Calculated properties

[HSE] ZrO2 (space group Pca21), +3% shear strain between [010] and [100]: calculated smallest direct gap = 5.697 eV, hole mass (harmonic mean over directions) = 1.976 m_e, energy relative to the unstrained cell = 3.944 meV/atom, shear stress = 3.703 GPa; vs lab value: unstrained ZrO2 (monoclinic, P21/c): smallest direct gap 5.3 eV (electron energy loss spectroscopy)
[rev-vdW-DF2] InSb₄Te₇ (space group P-3m1), (0001) in-plane biaxial strain of +1.6%, no out-of-plane cell relaxation: density of states within about 0.4 eV of the Fermi level = 0.285 states/eV per atom, energy relative to the unstrained cell = 4.482 meV/atom, mean in-plane stress, positive in tension = 1.311 GPa
[optPBE-vdW] NbPtSTe3 (space group P3m1): volume = 27.0 Å³/atom
[SevenNet-l3i5+D3(BJ) (machine-learned potential)] Ga₄Al₃SbAs₆ (space group R3m): shear modulus (Hill average) = 26.42 GPa, Young's modulus (Hill average) = 69.72 GPa, elastic constant C11 = 103.0 GPa, elastic constant C12 = 44.81 GPa, elastic constant C13 = 42.54 GPa, elastic constant C33 = 114.2 GPa
[GGA-PBEsol] BaPdAgGa (space group R3m): volume = 24.2 Å³/atom
[LAK] NbCo2Ag (space group Fm-3m): density of states within about 0.2 eV of the Fermi level = 0.430 states/eV per atom, mean Fermi velocity = 2.738 10⁵ m/s
[r²SCAN] InGa2TeSe2, sheet, +2% uniaxial strain in its plane, at right angles to a shortest lattice vector: transverse strain in the plane = -0.446 %
[LDA] Sn₂TeSe₆ (space group P-31m) (remark: doubtful: the gap is so narrow that the bands may be inverted): mean electron mass = 0.39 m_e
[MACE-MPA-0 (machine-learned potential)] PdAu₃Ga₆ (space group P3m1): volume = 19.4 Å³/atom
[r²SCAN] SrRhIrGe₂ (space group I-4m2), +0.5% (110) biaxial strain: volume = 19.3 Å³/atom
[rev-vdW-DF2] Ta₂Sn₃S₆Se₄ (space group P3m1), under 1 GPa: calculated band gap = 0.00 eV
[r²SCAN] AgGa2S3Br (space group Cm) (remark: doubtful): hole mass (harmonic mean over directions) = 1.156 m_e